First-principles data

Pd₃Pt₁₂V (#123), Au substituting for Pt (site 3 of 5), 8.33% Au by GGA-PBEsol → density of states within about 0.4 eV of the Fermi level 1.316 states/eV per atom
Sn₂Ag₃Au₇ (#10), Bi substituting for Sn, 1 in 4 by DFT-LDA → density of states within about 0.4 eV of the Fermi level 0.360 states/eV per atom
Ca3SiO (Imma), As substituting for O, 1 in 6 by mTASK → calculated widest gap near the Fermi level 1.248 eV, calculated gap between filled and empty levels 0.000 eV; vs expt.: undoped Ca3SiO (Imma): band gap = 0.87 eV (powder, diffuse reflectance)
Cr₃V₁₃ (#38) by HSE12s → density of states within about 0.4 eV of the Fermi level 1.096 states/eV per atom